DFT results

evGW0@r2SCAN run on rhombohedral Ga₂Mg₃O₆ (space group R3m) finished: calculated Eg = 4.78 eV
revM11 run on rhombohedral AuRb₂F (space group R3̄m) finished: calculated Eg = 6.21 eV
RS-DDH+SOC run on LaAgMo2O8 (space group I-4), at 5 GPa finished: calculated Eg = 4.08 eV
TPSSh run on KRbTl2O2 (space group Cm), -2.4% biaxial strain in the (010) plane, other dimensions held finished: calculated Eg = 1.85 eV
DFT-HSE06 run on MgGeO₃ ilmenite, +1% axial strain in the [0001] direction finished: calculated Eg = 5.87 eV; vs measured: unstrained MgGeO3 (Pbca): optical gap 5.68 eV (polycrystal, 295 K, diffuse reflectance)
DFT-HSE06 run on hexagonal HgMg₅O₆ (space group P6̄m2) finished: calculated Eg = 1.10 eV
HSE06+D3 run on triclinic C₂INO (space group P1̄), pressure: 2 GPa finished: calculated Eg = 2.77 eV
mTASK run on orthorhombic MgSn₃O₄ (space group Amm2), sheared by +1.5% between the [010] and [100] axes finished: calculated Eg = 2.26 eV
r2SCAN-L run on trigonal TiZrAs₂ (space group P3̄m1) finished: calculated Eg = 0.00 eV
B3PW91 run on monoclinic AlIn₃Sb₃As (space group Cm) finished: calculated Eg = 0.94 eV
DFT (LDA) run on InAl3P3Bi (space group P3m1) finished: calculated Eg = 0.00 eV
r2SCAN+SOC run on Mo2GeSi3 (space group Pmm2), on the lattice of Ti2GeSi3 finished: calculated Eg = 0.00 eV